Calculated properties

| compound | symmetry | experiment | method | volume [Å³/atom] |
|---|---|---|---|---|
| rock salt PbSe | No. 225 | volume = 28.71 Å³/atom (diffraction) | DFT (PBE) | 30.0 |